{"formula": "ordered Ga0.5Al0.5N(11-20) surface", "sg": "P3m1, trigonal", "case": "t_film = 6.3 Å", "xc": "SevenNet-l3i5 (machine-learned potential)", "specific surface energy [J m-2]": 1.90}
{"formula": "Hf5NbC6", "sg": "P-3m1, trigonal", "xc": "DFT-r2SCAN", "a-axis length [angstrom]": 3.260, "cell parameter along the c axis [angstrom]": 15.98}
{"formula": "ordered Mg0.75Zn0.25O(010) surface", "sg": "C2/m, monoclinic", "case": "t_film = 7.6 Å", "xc": "DFT-PBE", "electron affinity [eV]": 3.36}
{"formula": "VCr2AlO6", "sg": "R3, rhombohedral", "xc": "HSEsol", "remark": "not the ground state", "magnetization M [Bohr magnetons per atom]": 0.80}
{"formula": "Ba2Sr2MoRuO8", "sg": "Amm2", "case": "neutral Ba vacancy (site 1 of 2), 28-atom cell", "xc": "DFT (LDA)", "total magnetic moment per cell [μ_B]": 1.937, "largest local magnetic moment (spin contribution) [μ_B]": 0.780}
{"formula": "Cd2HgS2Se", "sg": "P3m1", "case": "neutral S vacancy (next to 4 Cd), 24-atom cell, from the pure elements", "xc": "revPBE", "remark": "doubtful: it includes the strain energy of another functional's geometry", "formation enthalpy [eV]": 2.40}
{"formula": "YCu2Er", "sg": "Fm-3m, cubic", "case": "substitutional Zn on the Cu site, 1 of 16 replaced", "xc": "SevenNet-0 (machine-learned potential)", "substitution energy E_sub [eV]": -0.10}
{"formula": "CaZnO2", "sg": "Cmmm, orthorhombic", "xc": "DFT-PBE", "remark": "doubtful: it includes the strain energy of another functional's geometry", "enthalpy of formation [eV atom⁻¹]": -2.06}
{"formula": "elemental tin(001) surface", "sg": "Cmce, orthorhombic", "case": "t_film = 12.9 Å", "lab value": "Sn (β, tetragonal, I41/amd): work function = 4.38 eV (photoelectric)", "xc": "DFT-PBEsol", "WF [eV]": 4.03}
{"formula": "TaSiC2(11-20) surface", "sg": "R3m, rhombohedral", "case": "t_film = 6.4 Å", "xc": "DFT-PBE", "electron affinity [eV]": 4.09}
{"formula": "γ-CuI", "sg": "F-43m", "lab value": "band gap = 2.95 eV", "xc": "DFT-r2SCAN", "calculated energy gap [eV]": 1.75}
{"formula": "platinum diarsenide(001) surface", "sg": "C2/m, monoclinic", "case": "t_film = 11.0 Å", "xc": "DFT-PBEsol", "mean NN distance [angstrom]": 2.494, "film thickness (nucleus to nucleus) [angstrom]": 9.605, "shortest interatomic distance d_min [angstrom]": 2.450}
{"formula": "Se", "sg": "Pm-3m", "xc": "WC", "DOS within ~0.4 eV of E_F [states/eV per atom]": 0.511}
{"formula": "Ni2AuSn(001) surface", "sg": "Cmcm, orthorhombic", "case": "t_film = 4.3 Å", "xc": "PET-OMat-S (machine-learned potential)", "specific surface energy [J m-2]": 0.98}
{"formula": "In3NAs2(11-20) surface", "sg": "P3m1, trigonal", "case": "t_film = 4.0 Å", "xc": "r²SCAN+D3(BJ)", "electron affinity [eV]": 3.72}
{"formula": "HfTi2N3(110) surface", "sg": "I4/mmm, tetragonal", "case": "t_film = 4.3 Å", "xc": "DFT-PBE", "WF [eV]": 2.38}
{"formula": "ordered Hg0.5Cd0.5S0.5Te0.5(11-20) surface", "sg": "R3m, rhombohedral", "case": "t_film = 4.4 Å", "xc": "DFT-PBE", "electron affinity [eV]": 3.80}
{"formula": "ordered W0.5Mo0.5GeSi(010) surface", "sg": "Amm2, orthorhombic", "case": "t_film = 4.6 Å", "xc": "DFT-PBE", "mean NN distance [angstrom]": 2.548, "film thickness (nucleus to nucleus) [angstrom]": 3.121, "shortest interatomic distance d_min [angstrom]": 2.480}
{"formula": "Ga3Te2Se", "case": "substitutional Sb on the Te site (site 4 of 4) in a sheet, x_Sb = 25%", "xc": "DFT-r2SCAN", "remark": "doubtful", "WF [eV]": 5.13}
{"formula": "In3Al3SbP3As2", "sg": "Cm, monoclinic", "xc": "DFT-PBEsol", "mean separation ⟨d⟩ between phosphorus and its 4 closest neighbors [angstrom]": 2.494, "mean separation ⟨d⟩ between antimony and its 4 closest neighbors [angstrom]": 2.658}
{"formula": "Cu3AlIn2O6(010) surface", "sg": "C2/m, monoclinic", "case": "t_film = 14.2 Å", "xc": "DFT-PBEsol", "mean NN distance [angstrom]": 1.885, "film thickness (nucleus to nucleus) [angstrom]": 12.45, "shortest interatomic distance d_min [angstrom]": 1.810}
{"formula": "CoCdAs(100) surface", "sg": "P4/nmm, tetragonal", "case": "t_film = 6.0 Å", "xc": "DFT-PBEsol", "magnetization M [Bohr magnetons per atom]": 0.00}
{"formula": "CdGeI4", "sg": "Pm, monoclinic", "xc": "PBE+D3(BJ)", "enthalpy of formation [eV atom⁻¹]": -0.77}
{"formula": "In2YScN4", "sg": "P3m1, trigonal", "xc": "PET-OMat-S (machine-learned potential)", "volume per atom [A^3/atom]": 16.2}